Compound; Space group; Case; experiment; Theory; Remark; Result
AlGa3Na; #191; -; -; PET-MAD-S 1.6 (machine-learned potential); -; lowest zone-center optical phonon frequency (negative if imaginary) 60.13 cm⁻¹
ordered Zn0.5Cd0.5Ga0.5Al1.5O4; #160; +1.5% (0001) biaxial strain; -; r²SCAN; -; lowest zone-center optical phonon frequency (negative if imaginary) 149.1 cm⁻¹
BiSbSe3; #71; -; -; LDA; doubtful: it includes the strain energy of another functional's geometry; ΔHf -0.07 eV atom⁻¹
S; #152; -; S (Fddd): static permittivity 4.1 (molecular S8 solid); PBE+D3(BJ); -; ε(0) 6.1
Zn2BeS2Te; #44; -; -; PBEsol; -; calculated band-gap energy 1.19 eV
ordered Mg0.5Zn0.5O; #12; +3% strain applied along the [010] axis; -; PBEsol; -; "strain energy Es 6.187 meV/atom; uniaxial stress σ (positive in tension) 6.774 GPa"
InGaSeTe; -; sheet; -; HSE06; -; calculated minimum direct band gap 1.153 eV
SnTiPb2O6; #107; +1.6% (001) biaxial strain; -; PBEsol; -; "hole conductivity effective mass (directional harmonic mean) 0.667 m₀; strain energy Es 4.987 meV/atom; mean in-plane stress σ∥ (positive = tensile) 4.028 GPa"
zinc-blende GaSb; F-43m; -; Knoop hardness 4.48 GPa (sphalerite, varies by 0.27 GPa with indenter orientation), longitudinal speed of sound 4.26 km/s (298 K), transverse speed of sound 2.52 km/s, Debye temperature 270 K (ZnS type); r²SCAN; -; "empirical Vickers hardness estimate 4.812 GPa; aggregate compressional wave velocity VP 4.144 km/s; speed of sound (shear waves, polycrystal) 2.406 km/s; Debye temperature ΘD from the average sound velocity 259.1 K"
scheelite-type TcAgO4; -; -; -; LDA; -; ΔHf -1.48 eV atom⁻¹
ordered W1.5Mo0.5Ru; #38; -; -; SCAN; -; average volume per atom 15.0 Å3/atom
Mn2LiO3; #15; -; -; PBEsol; not the ground state; average volume per atom 9.2 Å3/atom
YbMn2Sb2; P-3m1; -; -; PBEsol; 4f moments left out; net magnetization 0.00 Bohr magnetons per atom
TaP; #109; -4.5% strain applied along the [100] axis; -; PBE; -; lowest zone-center optical phonon frequency (negative if imaginary) 138.8 cm⁻¹
BaSnSO6; F-43m; -; -; PBE; -; average volume per atom 12.7 Å3/atom
Sn2GeSi3N8; Pm; +2.25% biaxial strain in the (001) plane, other dimensions held; -; HSE06@PBE; -; calculated band-gap energy 3.08 eV
ordered SnS1.75Se0.25; #160; +1.2% strain applied along the [11-20] axis; -; PBEsol; -; average volume per atom 23.7 Å3/atom
Zn4Se3Te; Cm; -; -; LDA; -; lowest zone-center optical phonon frequency (negative if imaginary) 49.25 cm⁻¹
FeSr2F6; #64; -; -; r²SCAN; -; calculated Eg sampled on the k-grid (possibly larger than the full-zone gap, set to 0 when less than 0.1 eV) 1.47 eV
CuAu-ordered Ga0.5Al0.5As; #115; -; -; HSE06@PBE; -; calculated minimum direct band gap 1.571 eV
LiH4CoO4; #2; -; -; rVV10; -; hole conductivity effective mass (directional harmonic mean) 5.617 m₀
HfVSiN; #160; -; -; optB88-vdW; -; "mean density of states in a window of roughly ±0.2 eV centred on EF 0.619 states/eV per atom; average Fermi velocity 3.279 10⁵ m/s"
AlTi; #47; ordered P4/mmm structure; -; LDA; -; mean density of states in a window of roughly ±0.4 eV centred on EF 0.912 states/eV per atom
ordered Sn0.25Ge0.25Si0.5O2; #6; -; -; HSE06@PBE; -; calculated minimum direct band gap 4.204 eV
Ga4N2PAs; Pm; -; -; revTPSS; -; mean density of states in a window of roughly ±0.2 eV centred on EF 0.105 states/eV per atom
ZnSn2O3; #67; -; -; LDA; -; mean density of states in a window of roughly ±0.4 eV centred on EF 0.059 states/eV per atom
AlGaO3; #140; -; AlGaO3 (alloy, R-3c): band gap 6.45 eV (film, XPS energy-loss onset); SCAN; -; calculated band-gap energy 1.03 eV
InAlPSb; P3m1; -; -; HSE06; -; calculated minimum direct band gap 0.785 eV
Sc5N4P; #12; -1% strain applied along the [010] axis; -; PBE; -; "mean density of states in a window of roughly ±0.2 eV centred on EF 0.088 states/eV per atom; strain energy Es 1.199 meV/atom; uniaxial stress σ (positive in tension) -2.876 GPa"
8H-ZnS; P63mc; at 8 GPa; ZnS (8H, P63mc) at ambient pressure: band gap 3.83 eV; HSE06@PBE; -; calculated minimum direct band gap 3.870 eV
ordered In0.25Al0.75P0.5As0.5; #6; (001)-plane biaxial strain: +2.4%, cell clamped out of plane; -; PBE+D3(BJ); -; "hole conductivity effective mass (directional harmonic mean) 0.207 m₀; strain energy Es 14.02 meV/atom; mean in-plane stress σ∥ (positive = tensile) 3.895 GPa"
Al2In4P3Sb3; #8; -; -; LDA; doubtful: the gap is so narrow that the bands may be inverted; electron band mass 0.05 m₀